Calculated properties

- Cd3Zn5S5Se3 in P3m1, with the lattice vectors of Mg3Zn5S5Se3: LAK theoretical minimum direct band gap 2.090 eV
- ZnO in F-43m, +1.2% uniaxial strain along [001]: r2SCAN meta-GGA theoretical minimum direct band gap 1.111 eV [experimental value: unstrained ZnO (zinc blende, F-43m): band gap 3.27 eV]
- davemaoite (calcium metasilicate) in Pm-3m, (110)-plane biaxial strain: +1.5%: DFT (PBEsol) theoretical minimum direct band gap 4.538 eV
- ordered Mg0.5Cd0.5S in I4_1/amd: HSE06 hybrid DFT theoretical minimum direct band gap 2.540 eV
- Hg2Zn4S5Se in R3m, (0001)-plane biaxial strain: +1%: optB88-vdW theoretical minimum direct band gap 0.469 eV
- NaHHfF6 in P1: r2SCAN meta-GGA theoretical minimum direct band gap 8.130 eV
- Ga4Al3PAs6 in R3m, with the lattice vectors of In4Al3PAs6: HSE06 hybrid DFT theoretical minimum direct band gap 0.866 eV
- ScAl5N6 in P31m: MVS theoretical minimum direct band gap 4.566 eV
- LaLu3O6 in R3: r2SCAN meta-GGA theoretical minimum direct band gap 4.583 eV
- PbMgSnS3 in P3m1: HSE06 hybrid DFT theoretical minimum direct band gap 0.882 eV
- Cu6TaVTe8 in P-4m2: HSE06 hybrid DFT theoretical minimum direct band gap 1.621 eV, harmonic average of the effective mass of holes over crystal directions 0.422 m0
- chalcopyrite copper aluminum diselenide, (100)-plane biaxial strain: -2%: r2SCAN+D3(BJ) theoretical minimum direct band gap 1.579 eV [experimental value: unstrained CuAlSe2 (I-42d): band gap 2.61 eV (diffuse reflectance)]
- B3NP2 in Imm2, uniaxial [001] strain of +1.2%: DD-RSH-CAM theoretical minimum direct band gap 2.026 eV
- PbSnSe2 in R3m: DFT-LDA theoretical minimum direct band gap 0.785 eV
- ordered Ge0.5Si0.5C in R3m, under an applied pressure of 20 GPa: r2SCAN+rVV10 theoretical minimum direct band gap 2.194 eV
- strontium pyrotantalate (Sr2Ta2O7) in C2/m, with the lattice vectors of Ca2Ta2O7: HSE03+SOC theoretical minimum direct band gap 6.033 eV [experimental value: unstrained Sr2Ta2O7 (Cmcm): band gap 4.6 eV (powder)]